DFT results

With PET-OMat-S (machine-learned potential), we obtain for RhTiHf2 (space group P4/mmm, no. 123) (lattice fixed to that of Hf2MnRh) a softest optical mode frequency at q = 0 (negative if unstable) of 101.7 1/cm.
With r²SCAN+D3(BJ), we obtain for TiHf2Se4Te2 (space group P3m1, no. 156) a softest optical mode frequency at q = 0 (negative if unstable) of 17.53 1/cm.
Calculations on ZrMoN (space group P4/nmm) with GGA-PBEsol yield an E_f of -1.27 eV per atom.
Calculations on BeHg3SeTe3 (space group Pmm2, no. 25) with GGA-PBEsol yield a mean atomic volume of 29.6 Å3/atom.
Calculations on Pb2Na2S3 (space group C2/m, no. 12) with GGA-PBEsol yield a me* of 0.49 m0.
With SG4, we obtain for In2CdGeAs4 (space group I-42m, no. 121) a stiffness matrix element C44 of 35.02 GPa, an isotropic Poisson ratio (VRH) of 0.307, a longitudinal sound velocity vl (polycrystalline) of 4.084 km/s, a transverse wave speed cT in a polycrystalline solid of 2.156 km/s and a Debye characteristic temperature from elastic data of 240.6 K.
Calculations on β-Sn (space group I41/amd) with HSE yield a mean atomic volume of 27.3 Å3/atom. Experimentally, it has a volume of 27.06 Å³/atom (298 K, diffraction).
Calculations on SnCdCu2S2Te2 (space group Fmm2, no. 42) (at 1 GPa) with r²SCAN (remark: without LO-TO splitting) yield a highest optical phonon frequency at Γ of 301 1/cm.
With GGA-PBEsol, we obtain for Al2In2PSb3 (space group P3m1, no. 156) (lattice fixed to that of In2Ga2PSb3) a softest optical mode frequency at q = 0 (negative if unstable) of 29.82 1/cm.
Calculations on MoP4 (space group C2/m, no. 12) with r²SCAN yield an average DOS within approximately ±0.2 eV of the Fermi level of 0.286 states/eV per atom, a Drude plasma energy ħω_p averaged over directions of 2.842 eV and a direction-averaged ρλ of 28.71 10⁻¹⁶ Ω m².
Calculations on Ge2SO3 (space group P21, no. 4) with GGA-PBEsol yield a me* of 0.43 m0.
Calculations on NaZr2BiTe2 (space group R-3m) (at 3 GPa) with PET-OMAD-S (machine-learned potential) (remark: doubtful: it relaxed to a cell whose proportions differ from the given one's by over 8%; without LO-TO splitting) yield a highest optical phonon frequency at Γ of 227 1/cm.
With HSE, we obtain for Ni7Ru (space group Fm-3m, no. 225) a magnetic moment per atom of 1.10 μB/atom.
Calculations on GaScS3 (space group P21/m, no. 11) with HSE06+D3 yield a theoretical energy gap of 2.87 eV.
With HSE, we obtain for InPd3Sr2 (space group R-3m, no. 166) an average DOS within approximately ±0.2 eV of the Fermi level of 0.372 states/eV per atom, a Voigt–Reuss–Hill shear modulus of 27.31 GPa, an E_Hill of 72.30 GPa, a stiffness matrix element C11 of 106.0 GPa, a stiffness matrix element C12 of 35.30 GPa and a stiffness matrix element C13 of 50.57 GPa.
With r²SCAN+D3(BJ), we obtain for inverse perovskite InSc3N (under uniaxial strain of -2% in the [111] direction) an average DOS within approximately ±0.2 eV of the Fermi level of 0.457 states/eV per atom, a strain energy of 4.994 meV per atom and a uniaxial tensile stress (negative in compression) of -4.645 GPa.
With GGA-PBEsol, we obtain for AlInN2 (space group P3m1, no. 156) (remark: without LO-TO splitting) a highest optical phonon frequency at Γ of 707 1/cm.
Calculations on InSc3N4 (space group P-43m, no. 215) with AM05 yield a mean atomic volume of 14.6 Å3/atom.
Calculations on Mo4HfSc (space group F-43m, no. 216) (at 5 GPa) with r²SCAN yield an average DOS within approximately ±0.2 eV of the Fermi level of 0.695 states/eV per atom.
With r²SCAN, we obtain for RaSrSe2 (space group R-3m) (remark: doubtful: two programs disagree under PBEsol) a harmonic mean of the directional hole effective masses of 0.498 m0.
Calculations on Mg3Pd2 (space group P-3m1, no. 164) with WC yield an E_f of -0.53 eV per atom.
Calculations on 4H-SiC (space group P63mc, no. 186) (+0.5% equibiaxial strain in (10-10)) with GGA-PBEsol yield a mean atomic volume of 10.5 Å3/atom. In experiments on unstrained SiC (R3m), the volume is 10.33 Å³/atom (diffraction).
With r²SCAN, we obtain for Ga4N3As (space group P3m1) a lattice parameter a of 3.362 angstrom, a c of 11.26 angstrom, a D_calc of 5.963 g/cc and an average nearest-neighbor distance ⟨dNN⟩ of 2.006 angstrom.
Calculations on HgCd3Te4 (space group I-42m) with r²SCAN (remark: doubtful) yield a κph(300 K) perpendicular to the c axis of 1.722 W m-1 K-1.